Compound, Symmetry, Case, Method, Remark, Result, expt.
KLi2F3, I4/mmm, on the lattice of RbLi2F3, DFT (PBEsol), -, computed E_gap 6.6 eV, -
AlBN2, Pmn2_1, -, LC-ωPBE, -, computed E_gap 11.1 eV, -
PtCuPd4Fe2, Cmmm, at p = 8 GPa, MACE-MPA-0 (machine-learned potential), without LO-TO splitting, highest phonon wavenumber at q = 0 (without LO–TO splitting) 256 cm-1, -
LaRuIn5, P4/mmm, -, HSE06 hybrid DFT, -, DOS near EF (about ±0.2 eV) 0.304 states/eV per atom; isotropic shear modulus μ (Hill approximation) 46.23 GPa; Young's modulus (Voigt–Reuss–Hill average) 115.1 GPa; elastic tensor component C11 140.8 GPa; elastic tensor component C12 37.67 GPa; elastic tensor component C13 48.05 GPa, -
Cd2Zn2SeTe3, P-4m2, -, DFT-LDA, -, lowest optical-branch frequency at the BZ center (negative for an imaginary mode) 31.47 cm-1, -
Pd2YLaO5, Pm, -, DD-RSH-CAM+SOC, -, computed E_gap 3.9 eV, -
NiAs-type MgTe, P63/mmc, -1.5% biaxial strain in the (11-20) plane, r2SCAN meta-GGA, -, static dielectric constant 17, "unstrained MgTe (β, wurtzite, P63mc): static permittivity = 6.1"
wurtzite CdSe, P6_3mc, -1% (10-10) biaxial strain, HSEsol, -, average volume per atom 28 Å^3/atom, unstrained CdSe (P63mc): volume = 28.05 Å³/atom (diffraction)
Sn4AuCu3Sb4, P-43m, -, AM05, -, average volume per atom 23 Å^3/atom, -
Na3H2At, I4/mmm, -1% (001) biaxial strain, MS-PBEl, -, average volume per atom 22 Å^3/atom, -
NiZr2Si2, Immm, -, r2SCAN meta-GGA, -, density ρ 6.196 g/cm3; mean nearest-neighbour (NN) spacing 2.497 Å; a-axis length 3.680 Å; unit cell dimension b 5.221 Å; unit-cell parameter c 8.294 Å; mean Ni-site bond distance (CN = 4) 2.302 Å, -
AuPtMg2Ba, I4mm, -, DFT (PBEsol), without LO-TO splitting, highest phonon wavenumber at q = 0 (without LO–TO splitting) 273 cm-1, -
PtRuTi, P6_3/mmc, -, HSE06 hybrid DFT, -, DOS near EF (about ±0.2 eV) 0.401 states/eV per atom, -
AgCuGeS2Te, Cm, "under biaxial strain of +3% in the (010) plane, other dimensions fixed", N12, -, "E_strain 14.60 meV/atom; average in-plane normal stress (+ tensile, − compressive) 3.521 GPa", -
AuPtNb2, Cmmm, -, DFT (PBEsol), -, average volume per atom 16 Å^3/atom, -
Ag2YLa, Amm2, -, DFT (PBEsol), -, bulk modulus B0 60 GPa, -